Calculated properties

According to r2SCAN+rVV10, HgSrSe2 (Pmc21, no. 26) has a volume of 28.2 Å³/atom.

According to r²SCAN, CoRb2H5 (P4/mmm, no. 123) has a ΔH_f of -0.18 eV per atom.

According to PBE, MgLiCl3 (Cmc21, no. 36) has a D_calc of 1.93 g cm⁻³, an energy above the convex hull of competing phases of 43 meV/atom and a cohesive energy of 3.33 eV per atom.

According to r2SCAN+U, NiFr3Cl5 (C2/m, no. 12) has a largest atom-resolved magnetic moment of 1.66 Bohr magnetons, a magnetization of 0.00 T and an energy of the lowest non-ferromagnetic order relative to the ferromagnetic state of -6 meV per magnetic atom.

According to r2SCAN+rVV10, K2TeO4 (I4/mmm, no. 139) has a volume of 14.7 Å³/atom. In experiments on K2TeO4 (Pnma), the volume is 18.52 Å³/atom (diffraction).

At the r2SCAN+U level, SrNi4O8 (R-3m) shows a ΔH_f of -1.26 eV per atom.

At the r²SCAN level, Ni2Sr (P63/mmc, no. 194) shows a D_calc of 6.65 g cm⁻³, an energy above the convex hull of competing phases of 156 meV/atom, a cohesive energy of 3.58 eV per atom and a density of states at the Fermi level of 0.73 per eV per atom.

At the r2SCAN+rVV10 level, SbSiI7 (P63, no. 173) shows a volume of 43.0 Å³/atom.

At the r²SCAN level, CuMoCl4 (Cmcm) (bands: r2scan) shows an energy width W of the d bands nearest the Fermi level of 1.53 eV, a largest transfer integral within the frontier d-band manifold of 0.203 eV, an effective lattice dimensionality set by the strong intersite hopping amplitudes of 1 and a variation in orbital energy among the frontier d orbitals of 0.42 eV.

According to r²SCAN, Mn (Im-3m, no. 229) has a volume of 14.9 Å³/atom. Experiment gives Mn (I-43m) a volume of 12.20 Å³/atom (diffraction).

At the r²SCAN level, RhFe3Sr2Si4 (P-4m2, no. 115) shows a bulk modulus K of 74 GPa.

At the r2SCAN+rVV10 level, Bi2RbIF6 (C2/m, no. 12) shows a ΔH_f of -2.46 eV per atom.

At the r2SCAN+rVV10 level, Cu2GaAlTe4 (I-42m) shows a volume of 26.9 Å³/atom.

According to HSE06 with spin-orbit coupling, Ra2BiPaO6 (R-3) has a minimum direct gap minus fundamental gap from HSE06 with spin-orbit coupling of 0.24 eV and a HSE06 band gap reduction due to spin-orbit coupling of 0.69 eV.

At the HSE06 level, SnFeZrMg (F-43m, no. 216) shows a calculated bandgap of 0.00 eV.

According to HSE06, VMgNaO4 (Cmcm, no. 63) has a calculated E_g (direct) of 5.33 eV.

According to r²SCAN, Sr2TaSbO6 (I4/m) has a ΔH_f of -2.70 eV per atom.

According to r2SCAN+U, V2PbBaO6 (Pmm2, no. 25) has a bulk modulus K of 64 GPa.

At the r²SCAN level, Co3Zr2Si (R-3m, no. 166) shows a magnetic moment per atom of 0.00 μB/atom.

At the r²SCAN level, CaTi2O10As2 (Fdd2, no. 43) shows a D_calc of 4.01 g cm⁻³ and a cohesive energy of 5.46 eV per atom.

According to r2SCAN+rVV10, Mn3MgTe4 (I-42m, no. 121) has a ΔH_f of -0.63 eV per atom.

At the r2SCAN+U level, Li4FeO5 (I4/m) shows a calculated bandgap of 0.00 eV.

At the r2SCAN+rVV10 level, FeSeCl8 (Cm, no. 8) shows a magnetic moment per atom of 0.00 μB/atom.

At the r²SCAN level, KGdSe2O8 (P-3m1, no. 164) shows a largest atom-resolved magnetic moment of 6.85 Bohr magnetons, a magnetization of 0.38 T and an energy of the lowest non-ferromagnetic order relative to the ferromagnetic state of 0.0 meV per magnetic atom.